Calculated properties

Ag3Bi intermetallic [Pmm2, No. 25] was studied in DFT-PBEsol, where its density of states within about 0.2 eV of the Fermi energy equals 0.280 states/eV per atom and its mean Fermi velocity ⟨v_F⟩ equals 10.03 10⁵ m/s.

ordered AlP0.5As0.5 [P3m1, No. 156] (-2.4% [0001] uniaxial strain, lateral dimensions fixed) was studied in DFT-PBEsol, where its theoretical bandgap energy equals 1.53 eV.

Within DFT-r2SCAN, ordered Zr0.2Ti0.8N [Immm, No. 71] is found to have a V/N of 10.1 Å³/atom.

NaCl-type KBr was studied in PET-OMAD-S (machine-learned potential), where its V/N equals 35.1 Å³/atom. When it is measured, the volume is 35.69 Å³/atom (diffraction).

Within SevenNet-l3i5 (machine-learned potential), IrPtAgAl [P4mm] is found to have a bulk elastic modulus of 165 GPa.

ordered Cd0.5Zn0.5Se0.5Te0.5 [P3m1, No. 156] (+1.6% [11-20] uniaxial strain) was studied in DFT-PBEsol, where its V/N equals 28.2 Å³/atom.

delta-MoN [P6_3mc, No. 186] (+2% [0001] uniaxial strain, lateral dimensions fixed) was studied in DFT-PBE, where its density of states within about 0.4 eV of the Fermi energy equals 0.431 states/eV per atom and its σ (uniaxial, tension positive) equals 13.80 GPa.

Within MACE-MPA-0 (machine-learned potential), FePtNi6 [P4/mmm] (+1% uniaxial strain along [110]) is found to have a V/N of 11.8 Å³/atom.

NbMoNi6 intermetallic [P-6m2, No. 187] was studied in MACE-MPA-0 (machine-learned potential), where its C44 equals 79.66 GPa, its Poisson's ratio ν_H in the Hill approximation equals 0.319, its isotropic aggregate V_P equals 6.040 km s⁻¹, its transverse wave speed c_T in a polycrystalline solid equals 3.116 km s⁻¹ and its Debye temperature Θ_D from the average sound velocity equals 451.5 K.

Within DFT-PBEsol, cobalt nickel silicide (CoNi3Si8) [Pmmm, No. 47] (+2.4% [001] uniaxial strain) is found to have a ΔE vs. the undeformed cell of 4.417 meV atom⁻¹ and a σ (uniaxial, tension positive) of 4.547 GPa.

Within DFT-r2SCAN, MgCdGa2Al2O8 [Imm2] (+1% uniaxial strain along [100]) is found to have an a-axis length of 5.916 Å, a unit-cell parameter b of 5.980 Å, a lattice parameter c of 8.340 Å, a ρ_calc of 5.156 g/cc, an average nearest-neighbor distance ⟨d_NN⟩ of 1.952 Å and a minimum first-shell coordination distance d_min of O of 1.899 Å.

Within SevenNet-l3i5 (machine-learned potential), Cr2CoGa [Fm-3m] (at 3 GPa) is found to have a V/N of 12.2 Å³/atom.